First-principles data

[MACE-MPA-0 (machine-learned potential)] tetragonal Ni3P: volume per atom = 11.0 Å³/atom; vs experiment: volume = 10.98 Å³/atom (diffraction)
[PET-OMAD-S (machine-learned potential)] monoclinic Sn2Cd2AsSb3 (C2): enthalpy of formation = -0.01 eV per atom
[r2SCAN0] triclinic TiCaK2Se4 (P-1), ordered P2/m structure: calculated band gap = 1.78 eV
[r2SCAN meta-GGA] ordered TiS0.5Se1.5, 2D sheet, lattice fixed to that of Sn2SSe3 (remark: doubtful: the cells may differ in a second way, such as a distortion that only some of them made, so their differences needn't come from the stated change): ionization energy = 6.13 eV
[PET-OMat-S (machine-learned potential)] tetragonal Ag2Mn3 (I4/mmm): volume per atom = 14.8 Å³/atom
[SevenNet-0 (machine-learned potential)] orthorhombic Ga2SrO4 (Pnma): lowest q = 0 optical phonon frequency ν_opt (minus sign if imaginary) = 74.40 cm^-1
[vdW-DF-C09] monoclinic SiF4 (C2/c), under biaxial strain of -1% in the (001) plane: strain energy E_s = 0.436 meV/atom, mean in-plane stress (negative in compression) = -0.613 GPa
[DFT-LDA] orthorhombic C4H9NS3 (P212121): effective mass of electrons = 1.76 m_0
[DFT (PBEsol)] orthorhombic Mo3Nb (Immm): DOS within ~0.2 eV of E_F = 0.497 states/eV per atom, Voigt–Reuss–Hill shear modulus = 112.7 GPa, isotropic Young's modulus in the Voigt–Reuss–Hill (VRH) scheme = 294.8 GPa, Hill-averaged Poisson ratio = 0.308, longitudinal wave velocity of the polycrystalline aggregate = 6.371 km/s, transverse sound velocity v_t of the polycrystalline aggregate = 3.357 km/s
[sX-LDA] monoclinic K2H2Te (C2/c): calculated band gap = 3.51 eV
[DFT-LDA] rhombohedral ordered Cd0.75Hg0.25S (R-3m): calculated band gap = 0.00 eV
[PET-OMat-S (machine-learned potential)] monoclinic CdPbSeTe (P2/m) (remark: without LO-TO splitting): top zone-centre optical mode = 126 cm^-1